Computed values

With HSE06, we obtain for cubic Ba2BiTaO6 (space group No. 225) a calculated min. direct gap of 3.777 eV. In experiments on Ba2BiTaO6 (R-3), the band gap is 3.2 eV (film, 40 nm, optical absorption).
With r2SCAN, we obtain for Al2CS (space group No. 160) (+1% uniaxial strain along [1-100]) a calculated min. direct gap of 2.123 eV.